Simulation summary

PBEsol+U run on PdAsO4 in Cm, No. 8 (remark: without LO-TO splitting) finished: ω_max(Γ) = 726 cm^-1
r2SCAN+U run on Li2CrVO4 in C2/m, No. 12, at 600 K finished: a-axis lattice thermal conductivity = 3.1 W/(m K), b-direction phonon thermal conductivity kph = 6.4 W/(m K), c-axis phonon thermal conductivity kph = 5.5 W/(m K)
r2SCAN+rVV10 run on Li(NH3)B3H8 in Cc, No. 9 finished: Li-projected ⟨ωph⟩ = 351 cm^-1, B-projected ⟨ωph⟩ = 605 cm^-1, N-projected ⟨ωph⟩ = 488 cm^-1, H-projected ⟨ωph⟩ = 1448 cm^-1
r2SCAN+rVV10 run on MoTeSe in R3m, No. 160, at 600 K finished: median mean free path (MFP) of heat-conducting phonons = 50 nm, median vg (heat carriers) = 2.5 km s⁻¹, median phonon scattering time for heat-carrying modes = 15 ps
r2SCAN meta-GGA run on Cu2MgSiS4 in Pmn21, No. 31, Cu 2p, reference: copper, in space group 225 finished: electron binding energy with the valence band edge Ev taken as zero = 932.34 eV, binding energy shift ΔEB = -0.36 eV, initial-state shift = -1.55 eV, core-hole screening contribution to the binding energy shift = 1.20 eV
r2SCAN+rVV10 and r2SCAN run on ZnInAlTe2Se2 in P1, No. 1 (remark: signs depend on the cell's orientation) finished: piezoelectric constant e31 = 0.00 C/m2, piezoelectric constant e32 = -0.01 C/m2, piezoelectric constant e33 = 0.00 C/m2, piezoelectric constant e34 = 0.01 C/m2, piezoelectric constant e35 = 0.01 C/m2, piezoelectric constant e36 = -0.13 C/m2
r2SCAN meta-GGA run on FeSi-type OsSi in P213, No. 198, at 600 K finished: median mean free path (MFP) of heat-conducting phonons = 22 nm, median vg (heat carriers) = 2.4 km s⁻¹, median phonon scattering time for heat-carrying modes = 8.2 ps
r2SCAN meta-GGA run on Ga2Ge2O7 in P21/c, No. 14 finished: static k value = 11.3
r2SCAN with spin–orbit coupling run on NaTbS2 in R-3m, No. 166, n-type carriers finished: 600 K Seebeck coefficient when doped to 1e+18 carriers per cubic centimeter = -625 μV K⁻¹, 600 K Seebeck coefficient when doped to 1e+19 carriers per cubic centimeter = -427 μV K⁻¹, 600 K Seebeck coefficient when doped to 1e+20 carriers per cubic centimeter = -235 μV K⁻¹, 600 K Seebeck coefficient when doped to 1e+21 carriers per cubic centimeter = -83 μV K⁻¹
r2SCAN meta-GGA run on Sr3BiAlO6 in P21/c finished: vibrational Helmholtz energy A_vib at 50 K = 55 meV/atom, vibrational Helmholtz energy A_vib at 100 K = 53 meV/atom, vibrational Helmholtz energy A_vib at 200 K = 41 meV/atom, vibrational Helmholtz energy A_vib at 298 K = 20 meV/atom, vibrational Helmholtz energy A_vib at 600 K = -80 meV/atom, vibrational Helmholtz energy A_vib at 1000 K = -271 meV/atom
r2SCAN meta-GGA run on Na3BS3 in C2/c, No. 15 finished: rms displacement of Na along the a axis at 298 K = 0.258 angstrom, rms vibrational amplitude of Na in the b direction at 298 K = 0.200 angstrom, rms vibrational amplitude of sodium in the c direction at 298 K = 0.299 angstrom, rms displacement of B along the a axis at 298 K = 0.119 angstrom, rms vibrational amplitude of B in the b direction at 298 K = 0.118 angstrom, rms vibrational amplitude of boron in the c direction at 298 K = 0.123 angstrom
r2SCAN with spin–orbit coupling run on Ba2YInTe5 in Cmc21, No. 36 (remark: The undoped crystal's own electrons and holes change the coefficient by 10 μV/K or more up to 10¹⁸ per cm³ at 900 K, and the second set's often at heavier doping and lower temperature too. Those values hang on the gap, and on giving electrons and holes the same relaxation time. r2SCAN usually makes a gap too narrow. HSE06 gives these bands a gap of 1.14 eV) finished: Sa (undoped, 600 K) = -595 μV K⁻¹, Sa (undoped, 900 K) = -424 μV K⁻¹, undoped b-axis Seebeck coefficient at 600 K = 597 μV K⁻¹, undoped b-axis Seebeck coefficient at 900 K = 516 μV K⁻¹, Seebeck tensor component Scc at 600 K without doping = -448 μV K⁻¹, Seebeck tensor component Scc at 900 K without doping = -329 μV K⁻¹
r2SCAN+U run on Y2V2O7 in P-1, at 600 K finished: phonon frequency at which cumulative κ_lat reaches 50% of the total = 59 cm^-1, phonon frequency at which cumulative κ_lat reaches 90% of the total = 175 cm^-1
r2SCAN and r2SCAN+rVV10 run on GaGeAsSe in P3m1, No. 156 finished: max. EO coefficient rij = 2.36 pm/V, maximum n³r = 59.7 pm/V, largest electro-optic n³r normalised to the permittivity along the field = 6.32 pm/V
r2SCAN meta-GGA run on ZrVP in Pnma, No. 62 finished: electron-phonon coupling strength = 0.32, share of the total EPC constant due to the three lowest-frequency phonon branches = 12 %, superconducting transition temperature = 0.00 K, anisotropic superconducting transition temperature = 0.00 K, renormalized Sommerfeld coefficient γ0(1 + λep) = 4.0 mJ/(K² mol of formula units), density of states at the Fermi level for both spins = 0.43 per eV per atom
r2SCAN meta-GGA run on BaCu2SnS4 in P3121, No. 152 finished: optical dielectric constant = 7.85, lattice contribution to the permittivity ε_latt = 3.76, real part of the refractive index = 2.80, refractive index anisotropy (Δn) = 0.070, below-bandgap Fresnel reflectance = 0.225, optical polarizability = 30.8 Å³ per formula unit; vs lab value: BaCu2SnS4 (trigonal P31): electronic permittivity 4.8 (film, spectroscopic ellipsometry)
r2SCAN+rVV10 run on ScSbSe3 in R3m, No. 160 finished: highest lattice vibrational frequency = 286 cm^-1, highest zone-center longitudinal optical phonon frequency = 286 cm^-1, mean vibrational frequency = 139 cm^-1, first-moment Debye temperature = 266 K, largest gap in the vibrational density of states (VDOS) = 0 cm^-1, zero-point vibrational energy = 25.8 meV/atom
r2SCAN meta-GGA run on BaLu2O4 in Fd-3m, No. 227 finished: 1D u_rms(Ba) at 0 K = 0.036 angstrom, 1D u_rms(Lu) at 0 K = 0.030 angstrom, 1D u_rms(O) at 0 K = 0.057 angstrom
HSE06 with spin–orbit coupling run on Cd2Zn2TeSe3 in C2 finished: number density of carriers of each sign without doping at 900 K = 7.4e+14 cm^-3
r2SCAN with spin–orbit coupling run on BeZnSn2As4 in I-4, No. 82, n-type carriers (remark: The undoped crystal's own electrons and holes change the coefficient by 10 μV/K or more up to 10¹⁸ per cm³ at 900 K, and the second set's often at heavier doping and lower temperature too. Those values hang on the gap, and on giving electrons and holes the same relaxation time. r2SCAN usually makes a gap too narrow. HSE06 gives these bands a gap of 1.09 eV) finished: 600 K Seebeck coefficient when doped to 1e+18 carriers per cubic centimeter = -449 μV K⁻¹, 600 K Seebeck coefficient when doped to 1e+19 carriers per cubic centimeter = -274 μV K⁻¹, 600 K Seebeck coefficient when doped to 1e+20 carriers per cubic centimeter = -146 μV K⁻¹, 600 K Seebeck coefficient when doped to 1e+21 carriers per cubic centimeter = -83 μV K⁻¹
r2SCAN meta-GGA run on Ti2Rh6B in Fm-3m, No. 225 finished: electron-phonon coupling strength = 0.31, share of the total EPC constant due to the three lowest-frequency phonon branches = 14 %, superconducting transition temperature = 0.00 K, anisotropic superconducting transition temperature = 0.00 K, renormalized Sommerfeld coefficient γ0(1 + λep) = 15 mJ/(K² mol of formula units), density of states at the Fermi level for both spins = 0.54 per eV per atom
r2SCAN with spin–orbit coupling run on ZnCl2 in I-42d, electrons finished: 300 K Seebeck coefficient when doped to 1e+18 carriers per cubic centimeter = -388 μV K⁻¹, 300 K Seebeck coefficient when doped to 1e+19 carriers per cubic centimeter = -199 μV K⁻¹, 300 K Seebeck coefficient when doped to 1e+20 carriers per cubic centimeter = -62 μV K⁻¹
r2SCAN meta-GGA run on β-MnB, at 300 K finished: phonon frequency at which cumulative κ_lat reaches 50% of the total = 157 cm^-1, phonon frequency at which cumulative κ_lat reaches 90% of the total = 236 cm^-1
r2SCAN+rVV10 run on In4S3 in Pnnm, No. 58, at 300 K finished: median velocity of phonons carrying heat along the best-conducting direction = 1.1 km s⁻¹, median relaxation time τ of the heat carriers in the direction of maximum thermal conductivity = 4.7 ps
r2SCAN meta-GGA run on Ba5Si2N6 in P212121, No. 19 (remark: signs depend on the cell's orientation) finished: linear electro-optic coefficient r63 = 1.61 pm/V, linear electro-optic coefficient r41 = 1.57 pm/V, linear electro-optic coefficient r52 = 1.22 pm/V
r2SCAN meta-GGA run on Li8N2Se in I41md, No. 109 finished: C11 = 114 GPa, C12 = 19.7 GPa, C13 = 26.2 GPa, C33 = 103 GPa, C44 = 36.0 GPa, C66 = 33.9 GPa
r2SCAN meta-GGA run on eta-TiNi3 in P63/mmc finished: ħω_max = 38 meV
HSE06 hybrid DFT run on NaCuSe in P4/nmm, No. 129 finished: optical dielectric constant = 6.15, real part of the refractive index = 2.48, refractive index anisotropy (Δn) = 0.177, below-bandgap Fresnel reflectance = 0.181, optical polarizability = 8.46 Å³ per formula unit
r2SCAN+rVV10 run on Pd3As2S8 in P-3m1, No. 164 finished: 1D u_rms(Pd) at 0 K = 0.040 angstrom, 1D u_rms(As) at 0 K = 0.044 angstrom, 1D u_rms(S) at 0 K = 0.057 angstrom
r2SCAN and r2SCAN+rVV10 run on CdBeTe2 in I-42d, No. 122 (remark: signs depend on the cell's orientation) finished: ionic contribution to the Pockels coefficient r63 = -0.83 pm/V, ionic contribution to the Pockels coefficient r41 = -0.07 pm/V
r2SCAN with spin–orbit coupling run on PbFCl-type NdSeF finished: S (undoped, τ ∝ 1/DOS, 600 K) = -636 μV K⁻¹, S (undoped, τ ∝ 1/DOS, 900 K) = -512 μV K⁻¹
HSE06 hybrid DFT run on Ti2CN in P4/mmm, No. 123, N 1s finished: binding energy below the Fermi energy = 396.75 eV